{"compound": "InGa2BAs4", "space_group": "P-4m2, tetragonal", "method": "r2SCAN meta-GGA", "atomic volume [Å³/atom]": 21.6}
{"compound": "W2ReS4Se2", "space_group": "Cm", "system": "at 1 GPa", "method": "r2SCAN+D3(BJ)", "atomic volume [Å³/atom]": 18.3}
{"compound": "lanthanum tantalate", "space_group": "I41/a, tetragonal", "system": "at 5 GPa", "method": "HSE06 hybrid DFT", "atomic volume [Å³/atom]": 13.5, "measured": "LaTaO4 (Cmc21) at ambient pressure: volume = 13.61 Å³/atom (diffraction)"}
{"compound": "SnGe2C4Si", "space_group": "I-42m, tetragonal", "method": "HSE06 hybrid DFT", "atomic volume [Å³/atom]": 12.3}
{"compound": "Sn2Zn2TeSSe2", "space_group": "P3m1, trigonal", "system": "at 4 GPa", "method": "optPBE-vdW", "atomic volume [Å³/atom]": 26.1}
{"compound": "Ti3AlN2 MAX phase", "method": "HSE06 hybrid DFT", "atomic volume [Å³/atom]": 11.7}
{"compound": "V6ON5", "space_group": "I4/mmm", "method": "r2SCAN meta-GGA", "atomic volume [Å³/atom]": 10.0}
{"compound": "Mg2Ag3Cd3", "space_group": "P-6m2, hexagonal", "system": "+1.6% uniaxial strain along [1-100]", "method": "r2SCAN meta-GGA", "atomic volume [Å³/atom]": 19.1}